Simulation summary

orthorhombic Cd3SSe2 (001) (space group Immm), slab thickness = 5.9 Å / TPSS (remark: doubtful: it includes the strain energy of another functional's geometry) / surface energy γ: 0.55 J m⁻²
orthorhombic GeS (space group Pnma), sheet, 3 layers / rVV10 / CBM depth below vacuum: 3.61 eV; vs lab value: GeS (Pnma): electron affinity = 4.11 eV (photoemission ionisation energy minus band gap)
SnZnSe2 (space group R3m), sheet, 1 layer / SevenNet-l3i5+D3(BJ) (machine-learned potential) / cleavage energy Ecl: 0.36 J m⁻²
BaAg2SnSe4 (space group I222), (001) surface, 12.9 Å film / PBEsol / valence band maximum below the vacuum level: 4.88 eV
rhombohedral TiNbRu4Al2 (space group R-3m) / rev-vdW-DF2 (remark: doubtful) / density of states within about 0.4 eV of the Fermi energy: 0.451 states/eV per atom
hexagonal NbW2MoS8 (space group P-6m2) / r2SCAN+rVV10 / density of states within about 0.4 eV of the Fermi energy: 0.181 states/eV per atom
monoclinic YTaO4 (space group C2/m) / PBE / bulk modulus: 147 GPa
Mn2AlB2 MAB phase (space group Cmmm), Cu substituting for Mn, 1 in 10 / vdW-DF-cx / density of states within about 0.4 eV of the Fermi energy: 0.491 states/eV per atom / spin polarization near the Fermi level: 13.81 % / net spin magnetic moment per cell: 2.134 μ_B / largest single-site spin moment (m_max): 0.520 μ_B
Zr4Si5Ge3 (space group Cm) / r2SCAN / calculated band gap: 0.00 eV
tetragonal NbW4 (space group I4/mmm) / PET-OMAD-S (machine-learned potential) / C44: 104.6 GPa / Voigt-Reuss-Hill Poisson ratio ν_VRH: 0.325 / polycrystalline longitudinal sound velocity: 4.821 km s⁻¹ / speed of sound (shear waves, polycrystal): 2.454 km s⁻¹ / Debye temperature from elastic constants: 324.6 K
Al3GaP4 (space group P-43m) / PBE+D4 / cell volume per atom: 20.3 Å^3/atom
orthorhombic Ga3AsSb2 (100) (space group Imm2), slab thickness = 8.6 Å / LDA / valence band maximum below the vacuum level: 4.77 eV
Sn2Ge2S5Se3, sheet / HSE06 (remark: doubtful: it includes the strain energy of another functional's geometry) / alloy formation energy referenced to the corresponding Sn4S5Se3 and Ge4S5Se3 sheets: 18.54 meV atom⁻¹
monoclinic ordered Sn0.125Si0.875C (space group Pm), neutral Si-on-C antisite defect (site 3 of 8), calculated in a cell of 32 atoms / r2SCAN / calculated width of the largest electronic gap close to EF: 1.155 eV / calculated highest occupied to lowest unoccupied eigenvalue gap: 1.155 eV
AgAl3, (11-20) film, about 10 Å thick / PBEsol / density of states within about 0.2 eV of the Fermi energy: 0.435 states/eV per atom
tetragonal Rb3BrI2 (110) (space group P4/mmm), slab thickness = 12.1 Å / HSE06@PBE / valence band maximum below the vacuum level: 5.76 eV
cubic NaTl (110) (space group Pm-3m), slab thickness = 10.9 Å / vdW-DF2 / density of states within about 0.2 eV of the Fermi energy: 0.565 states/eV per atom
rhombohedral ScSbSeTe2 (space group R3m), two-dimensional structure, 1-layer / HSE03 (remark: doubtful) / CBM depth below vacuum: 4.00 eV
rhombohedral InGaS3 (10-10) (space group R32), slab thickness = 7.3 Å / PBEsol / CBM depth below vacuum: 4.91 eV
ThCo2Si2 (space group I4/mmm) / rVV10 / magnetic moment: 0.19 Bohr magnetons per atom
calcite CaCO3, Al-for-C substitution, 25% Al-doped / PBEsol / unit-cell edge length a: 5.121 Å / c: 16.73 Å / mean dopant-site bond length (CN = 3): 1.707 Å / per-atom volume change ΔV/V0: 3.958 %
tetragonal Ti2CN (space group I41/amd), P-for-N substitution, substitution level 1/8 / LAK / density of states within about 0.4 eV of the Fermi energy: 0.292 states/eV per atom
tetragonal HfSnS4 (space group I41/a) / SevenNet-l3i5 (machine-learned potential) / ΔHf: -0.82 eV per atom
BeY3PS4 (space group P-43m), Si substituting for P, 1 in 4 / PBE / calculated width of the largest electronic gap close to EF: 1.150 eV / calculated highest occupied to lowest unoccupied eigenvalue gap: 0.000 eV
monoclinic HfGeSi4N8 (space group Pm) / MACE-MPA-0 (machine-learned potential) / ΔHf: -0.94 eV per atom
Cu (space group Fm-3m), (111) surface, 10.3 Å film / EAM (force field) / surface energy γ: 1.18 J m⁻²; vs lab value: Cu (Fm-3m): mean surface energy = 1.7 J/m² (solid-vapor)
half-Heusler TiNiSi (110), slab thickness = 9.9 Å / PBE / valence band maximum below the vacuum level: 4.12 eV
orthorhombic ordered Al0.25In0.5Ga0.25As0.5Sb0.5 (space group Pmm2) / PBEsol / calculated band gap: 0.00 eV
rhombohedral RbKSeBr3Cl3 (space group R3m) / HSEsol / calculated band gap: 2.68 eV
monoclinic ordered Mg0.5Cd0.25Zn0.25O (space group C2/m) / PBEsol / ΔHf: -1.98 eV per atom
Pd (space group Fm-3m), (001) surface, 17.4 Å film / PBE+SOC / work function Φ: 5.07 eV; vs lab value: Pd (Fm-3m): work function = 5.22 eV (polycrystal, photoelectric effect)
Cd2SSe (space group P3m1), neutral Cd vacancy (site 3 of 6), 36-atom cell, from the pure elements / PET-OMat-S (machine-learned potential) / formation enthalpy: 3.09 eV